Calculated properties

Formula; Space group; Case; experimental value; Method; Remark; Result
zirconium nitride (Zr8N7); C2/m; -; -; r²SCAN; -; "E_surf for the lowest-energy termination of the most easily formed face 1.53 J m⁻²; work function Φ for the most stable facet and termination 2.70 eV"
La3Ac; I4/mmm; -; -; r²SCAN; -; "ρ 6.82 g/cm3; crystal binding energy relative to isolated atoms 3.81 eV per atom; D(EF) 1.94 per eV per atom"
MgNb2O6; Pbcn; -; MgNb2O6 (Pbcn): highest zone-centre phonon = 906.8 cm⁻¹ (powder, doped, Raman); HSE06; without LO-TO splitting; maximum zone-center phonon frequency (no LO-TO splitting) 930 cm-1
Fe3Pt4Al intermetallic; P4/mmm; elements: metals; -; r²SCAN; -; lowest energy change on exchanging the positions of two dissimilar atoms -0.35 eV
Ho3Te2; Pnma; -; -; r²SCAN; −3.02 eV on another face; r²SCAN adsorption energy of CO -3.60 eV
copper magnesium tin telluride (Cu2MgSnTe4); I-42m; (110)-oriented surface; -; r²SCAN+rVV10; may be polar; surface formation energy 0.53 J m⁻²
UMnZn2 intermetallic; P2_1/m; -; -; r²SCAN; -; bulk modulus 97 GPa
strontium palladium niobium oxide (Sr23PdNb4O32); Cm; -; -; r²SCAN; -; "modulus of rigidity (G) 51 GPa; modulus of elasticity in tension 127 GPa"
lead titanium oxide (Pb3Ti2O7); I4/mmm; (100)-oriented surface, atoms: as cut, against: Si; -; r²SCAN+rVV10; -; "ionization potential (semilocal DFT) 4.79 eV; EA (semi-local DFT) 3.02 eV"
sodium gold germanide (NaAu3Ge); Pa-3; -; -; r²SCAN; -; "modulus of rigidity (G) 25 GPa; modulus of elasticity in tension 68 GPa"
yttrium tantalum nitride (YTa3N6); P2_1/m; neutral N vacancy; -; r²SCAN; -; total magnetic moment difference (cell with one vacancy minus perfect cell) 0.00 Bohr magnetons
alpha-TiNI; Pmmn; -; -; r²SCAN+rVV10; -; "ρ 5.02 g/cm3; formation energy with respect to competing phases -1 meV per atom; crystal binding energy relative to isolated atoms 5.11 eV per atom"
Sc3IrSi3; Pnma; (201) surface; -; r²SCAN; -; work function 3.72 eV
Hf2Mn; I4/mcm; -; -; r²SCAN+rVV10; -; "ρ 12.03 g/cm3; crystal binding energy relative to isolated atoms 5.60 eV per atom; D(EF) 1.088 per eV per atom"
Tc3CoRu9 intermetallic; Pm; -; -; r²SCAN; -; bulk modulus 288 GPa
bismuth zirconium telluride (BiZr4Te3); Pmmn; -; -; r²SCAN; -; "ρ 7.41 g/cm3; formation energy with respect to competing phases 13 meV per atom; crystal binding energy relative to isolated atoms 4.87 eV per atom; D(EF) 0.59 per eV per atom"
FePd6Au intermetallic; P4/mmm; (112)-oriented surface; -; r²SCAN; -; work function 5.03 eV
K2EuWO4(PO4); Ibca; -; -; r²SCAN; -; "direction-averaged CLTE at 300 K (full QHA with r2SCAN) 12.7 10⁻⁶/K; absolute ratio of negative- to positive-Grüneisen mode contributions to thermal expansion at 300 K, calculated with r²SCAN 4 %"
ordered Mg0.5Zn0.5S; Pna2_1; -; -; HSE06; -; calculated minimum direct band gap 4.09 eV
NbAs; I41md; -; -; r²SCAN; -; "crystal elongation from the Wulff construction 1; flatness of the equilibrium crystal shape 1.02; surface area fraction of the dominant form on the equilibrium crystal shape 28 %; area-averaged γ of the equilibrium crystal shape (ECS) 2.00 J m⁻²; formation energy of a 5 nm nanoparticle -0.521 eV per atom; Wulff crystal sphericity 0.97"
titanium manganese boride (Ti3MnB4); Pmmm; (013)-oriented surface; -; r²SCAN; -; surface formation energy 2.90 J m⁻²
lanthanum silver antimonide (LaAgSb2); P4/nmm; (102)-oriented surface; -; r²SCAN; -; work function 3.84 eV
ILuO; P4/nmm; (001)-oriented surface; -; r²SCAN+rVV10; -; "EA (semi-local DFT) 2.78 eV; ionization potential (semilocal DFT) 6.42 eV"
O72SbTa15Zn32; P3; -; -; r²SCAN; -; ΔEf -2.25 eV per atom